Simulation summary

- Sn2Cd2SeTe3 (space group Pmm2, No. 25): rev-vdW-DF2 mass density 6.631 g/cm3, nearest-neighbor distance averaged over all atoms 2.995 Å, lattice parameter a 4.320 Å, b-axis lattice constant 12.34 Å, c 4.340 Å, average Cd-site bond length (3 nearest neighbors) 3.021 Å
- Ga2InP2As (space group Imm2, No. 44): PBEsol mass density 4.800 g/cm3, nearest-neighbor distance averaged over all atoms 2.403 Å, lattice parameter a 3.977 Å, b-axis lattice constant 12.01 Å, c 5.667 Å, average In-site bond length (4 nearest neighbors) 2.566 Å
- Nb2ZrTiO8 (space group Pmm2, No. 25): PBEsol mass density 6.065 g/cm3, nearest-neighbor distance averaged over all atoms 2.001 Å, lattice parameter a 3.493 Å, b-axis lattice constant 3.502 Å, c 10.13 Å, average Nb-site bond length (4 nearest neighbors) 2.001 Å
- SnGe2Se3 (space group Cm, No. 8): r²SCAN mass density 5.506 g/cm3, nearest-neighbor distance averaged over all atoms 2.655 Å, lattice parameter a 7.567 Å, b-axis lattice constant 4.014 Å, c 9.963 Å, lattice parameter β (conventional cell) 93.28 °
- AuHgGe8 (space group C222, No. 21): PBE mass density 7.935 g/cm3, nearest-neighbor distance averaged over all atoms 2.657 Å, lattice parameter a 6.094 Å, b-axis lattice constant 11.14 Å, c 6.033 Å, average Ge-site bond length (4 nearest neighbors) 2.727 Å
- MgCdTi4O8 (space group F-43m): PBEsol mass density 4.809 g/cm3, nearest-neighbor distance averaged over all atoms 2.019 Å, lattice parameter a 8.573 Å, average Cd-site bond length (4 nearest neighbors) 2.119 Å
- half-Heusler YNiBi, biaxially strained by -1.5% in the (001) plane: PBEsol mass density 9.288 g/cm3, nearest-neighbor distance averaged over all atoms 2.746 Å, shortest Y–X distance (X in the first shell) 2.746 Å, longest Y bond length in the first coordination shell 2.746 Å, lattice strain Δd/d_0 of the (001) planes 0.739 %
- K2LuCuI6 (space group Fm-3m): PBEsol mass density 4.776 g/cm3, nearest-neighbor distance averaged over all atoms 3.059 Å, lattice parameter a 11.45 Å, average Lu-site bond length (6 nearest neighbors) 2.928 Å
- Cd4Mg2S3Se3 (space group P3m1, No. 156): r²SCAN mass density 4.383 g/cm3, nearest-neighbor distance averaged over all atoms 2.539 Å, lattice parameter a 4.208 Å, c 20.54 Å, average Mg-site bond length (4 nearest neighbors) 2.533 Å
- Hf2C (space group R-3m): PBEsol mass density 12.82 g/cm3, nearest-neighbor distance averaged over all atoms 2.252 Å, lattice parameter a 3.256 Å, c 15.62 Å, average Hf-site bond length (3 nearest neighbors) 2.252 Å
- cubic double perovskite strontium zinc tungstate: PBEsol mass density 6.913 g/cm3, nearest-neighbor distance averaged over all atoms 2.108 Å, lattice parameter a 7.937 Å, average Zn-site bond length (6 nearest neighbors) 2.052 Å; vs experiment: a = 7.956 Å (diffraction)
- BaSrHf2O6 (space group P4/mmm, No. 123): LDA mass density 8.177 g/cm3, lattice parameter a 4.098 Å, average Hf-site bond length (6 nearest neighbors) 2.049 Å
- Cu2OSe (space group P-6m2, No. 187): PBE mass density 6.965 g/cm3, nearest-neighbor distance averaged over all atoms 2.304 Å, lattice parameter a 3.219 Å, c 5.899 Å, average O-site bond length (6 nearest neighbors) 2.228 Å
- ZnPbO2 (space group P4mm, No. 99): r²SCAN mass density 7.419 g/cm3, nearest-neighbor distance averaged over all atoms 2.097 Å, lattice parameter a 3.969 Å, c 4.328 Å, average O-site bond length (2 nearest neighbors) 2.016 Å
- BiTaSe4 (space group Cmmm, No. 65): PBEsol mass density 7.104 g/cm3, nearest-neighbor distance averaged over all atoms 2.596 Å, lattice parameter a 9.262 Å, b-axis lattice constant 9.362 Å, c 3.805 Å, average Ta-site bond length (6 nearest neighbors) 2.557 Å
- RhCuAl4 (space group I422, No. 97): PBE mass density 4.963 g/cm3, nearest-neighbor distance averaged over all atoms 2.565 Å, lattice parameter a 6.029 Å, c 5.052 Å, average Rh-site bond length (10 nearest neighbors) 2.572 Å
- Ti2Ta2NbIr5 (space group P4/mmm): PBEsol mass density 16.52 g/cm3, nearest-neighbor distance averaged over all atoms 2.723 Å, lattice parameter a 2.866 Å, c 18.50 Å, avg. 1NN shell distance (Ir site) 2.870 Å
- Rb4HfSe4 (space group P-43m): PBEsol mass density 4.207 g/cm3, nearest-neighbor distance averaged over all atoms 2.930 Å, lattice parameter a 6.911 Å, average Hf-site bond length (4 nearest neighbors) 2.505 Å
- WLi (space group Pmma, No. 51): r²SCAN mass density 9.853 g/cm3, nearest-neighbor distance averaged over all atoms 2.547 Å, lattice parameter a 4.657 Å, b-axis lattice constant 2.552 Å, c 5.412 Å, average Li-site bond length (12 nearest neighbors) 2.891 Å
- NaCsClI (space group P4/mmm, No. 123): PBEsol mass density 3.096 g/cm3, nearest-neighbor distance averaged over all atoms 3.241 Å, lattice parameter a 5.131 Å, c 6.481 Å, average Cs-site bond length (6 nearest neighbors) 3.499 Å
- CrSe3 (space group Ama2, No. 40): PBE+D3(BJ) (remark: doubtful) mass density 5.141 g/cm3, nearest-neighbor distance averaged over all atoms 2.216 Å, lattice parameter a 5.881 Å, b-axis lattice constant 10.34 Å, c 6.136 Å, avg. 1NN shell distance (Se site) 2.243 Å
- Mg14ZrSn (space group Amm2, No. 38): PBE mass density 2.520 g/cm3, nearest-neighbor distance averaged over all atoms 3.101 Å, lattice parameter a 10.38 Å, b-axis lattice constant 6.236 Å, c 11.20 Å, average Zr-site bond length (12 nearest neighbors) 3.172 Å
- Ca2ScTaO6 (space group Pmm2): PBE mass density 4.930 g/cm3, nearest-neighbor distance averaged over all atoms 2.030 Å, lattice parameter a 3.994 Å, b-axis lattice constant 8.060 Å, c 4.207 Å, average Ca-site bond length (12 nearest neighbors) 2.874 Å
- Na3NbO8 (space group I-42m): PBEsol mass density 3.257 g/cm3, nearest-neighbor distance averaged over all atoms 1.753 Å, lattice parameter a 6.174 Å, avg. 1NN shell distance (Na site) 2.695 Å
- YBiAl2O6 (space group P-3m1, No. 164): r²SCAN mass density 6.063 g/cm3, nearest-neighbor distance averaged over all atoms 1.944 Å, lattice parameter a 3.472 Å, c 11.75 Å, average Y-site bond length (6 nearest neighbors) 2.255 Å
- ilmenite CdTiO3 (space group R-3): PBE mass density 5.643 g/cm3, nearest-neighbor distance averaged over all atoms 1.966 Å, lattice parameter a 5.303 Å, c 15.10 Å, average Cd-site bond length (6 nearest neighbors) 2.354 Å; vs experiment: density 5.8 g/cm³ (ilmenite), a = 5.248, c = 14.906 Å (ilmenite, low-temperature form)
- PbSrHfTiO6 (space group Pmm2): PBEsol mass density 7.790 g/cm3, nearest-neighbor distance averaged over all atoms 2.055 Å, lattice parameter a 5.616 Å, b-axis lattice constant 5.639 Å, c 4.154 Å, average Pb-site bond length (12 nearest neighbors) 2.892 Å
- Ti3W3SiGe2 (space group P-62m): PBE mass density 10.25 g/cm3, nearest-neighbor distance averaged over all atoms 2.576 Å, lattice parameter a 7.038 Å, c 3.281 Å, average W-site bond length (12 nearest neighbors) 2.842 Å
- B2 MgY (space group Pm-3m, No. 221): PBEsol mass density 3.541 g/cm3, nearest-neighbor distance averaged over all atoms 3.255 Å, lattice parameter a 3.758 Å, average Y-site bond length (8 nearest neighbors) 3.255 Å; vs experiment: a = 3.797 Å (diffraction)
- VTaSiGe (space group Pmmm): PBE mass density 9.116 g/cm3, nearest-neighbor distance averaged over all atoms 2.550 Å, lattice parameter a 3.413 Å, b-axis lattice constant 4.600 Å, c 7.719 Å, average V-site bond length (4 nearest neighbors) 2.523 Å
- Sc2CO (space group R-3m, No. 166): PBEsol mass density 4.195 g/cm3, nearest-neighbor distance averaged over all atoms 2.255 Å, lattice parameter a 3.207 Å, c 15.72 Å, average Sc-site bond length (6 nearest neighbors) 2.269 Å
- Au3Pd (space group Pmmn, No. 59): r²SCAN mass density 17.13 g/cm3, nearest-neighbor distance averaged over all atoms 2.832 Å, lattice parameter a 4.789 Å, b-axis lattice constant 5.745 Å, c 4.915 Å, average Pd-site bond length (12 nearest neighbors) 2.879 Å